First-principles data

Ti5C2S [Cmcm, no. 63] by DFT-r2SCAN -> average volume per atom 13.0 A^3/atom
CuFeHf2O6 [P21/c, no. 14] by r²SCAN+U -> average volume per atom 12.6 A^3/atom
InHfPSe6 [P21/m], no spin by r²SCAN+rVV10 -> average volume per atom 26.9 A^3/atom
ordered In0.5Ga0.5N [Pna21, no. 33] by DFT-r2SCAN -> average volume per atom 13.3 A^3/atom
Cu3FeO3 [Amm2] by r²SCAN+U -> average volume per atom 10.8 A^3/atom
CrTiN [P4/nmm, no. 129] by DFT-r2SCAN -> average volume per atom 10.7 A^3/atom
HgWI6 [P42/mcm, no. 132] by r²SCAN+rVV10 -> average volume per atom 44.6 A^3/atom
AlSn2Bi [Pmm2, no. 25] by r²SCAN+rVV10 -> average volume per atom 33.7 A^3/atom
Bi2TaO5 [P21/c, no. 14] by r²SCAN+rVV10 -> average volume per atom 15.1 A^3/atom
Te2S3 [C2] by r²SCAN+rVV10 -> average volume per atom 28.6 A^3/atom
MnO2 [I4/m, no. 87] by r²SCANh -> average volume per atom 11.1 A^3/atom; vs experiment: volume = 11.43 Å³/atom (diffraction)
La2NbO4 [Cm, no. 8] by DFT-r2SCAN -> average volume per atom 15.6 A^3/atom
NaSrSb [P63/mmc, no. 194] by r²SCAN+rVV10 -> average volume per atom 30.8 A^3/atom
Ti3As4 [I-43d] by r²SCAN+rVV10 -> average volume per atom 16.7 A^3/atom
Mn3Ni [P4/mmm, no. 123] by DFT-r2SCAN -> average volume per atom 13.5 A^3/atom
NbPt3Si [P4/mmm, no. 123] by DFT-r2SCAN -> average volume per atom 15.7 A^3/atom
La3Nb2Ge2 [Cmcm, no. 63] by DFT-r2SCAN -> average volume per atom 26.5 A^3/atom
TiRu2O6 [C2/m], no spin by DFT-r2SCAN -> average volume per atom 10.2 A^3/atom
Li2Y2Ge2Mo9O24 [R3m, no. 160] by DFT-r2SCAN -> average volume per atom 12.4 A^3/atom
Ru3Ge [Pnma, no. 62] by DFT-r2SCAN -> average volume per atom 13.8 A^3/atom
cubic diamond (C) by DFT-r2SCAN -> average volume per atom 5.6 A^3/atom; vs experiment: volume = 5.67 Å³/atom (323 K, diffraction)
Zr9C [C2/m] by DFT-r2SCAN -> average volume per atom 21.4 A^3/atom
ScFeAs2 [P3m1, no. 156] by DFT-r2SCAN -> average volume per atom 21.2 A^3/atom
C14H6N6Se [P21, no. 4] by r²SCAN+D4 -> average volume per atom 10.7 A^3/atom
BaAgAs [P63/mmc] by r²SCAN+rVV10 -> average volume per atom 27.3 A^3/atom; vs experiment: volume = 27.32 Å³/atom (diffraction)
Er2LuC2 [R-3m, no. 166] by DFT-r2SCAN -> average volume per atom 19.9 A^3/atom
Li2MgO2 [I-42d, no. 122] by DFT-r2SCAN -> average volume per atom 10.3 A^3/atom
NiSc2Se5 [Cm, no. 8] by r²SCAN+rVV10 -> average volume per atom 21.5 A^3/atom
GaHfN2 [P3m1] by DFT-r2SCAN -> average volume per atom 11.5 A^3/atom
WMo2N [Cmcm, no. 63] by DFT-r2SCAN -> average volume per atom 13.0 A^3/atom
Co2Sc2Se5 [C2/m, no. 12] by r²SCAN+rVV10 -> average volume per atom 22.6 A^3/atom
Hf3P2S3 [P21/m] by r²SCAN+rVV10 -> average volume per atom 21.1 A^3/atom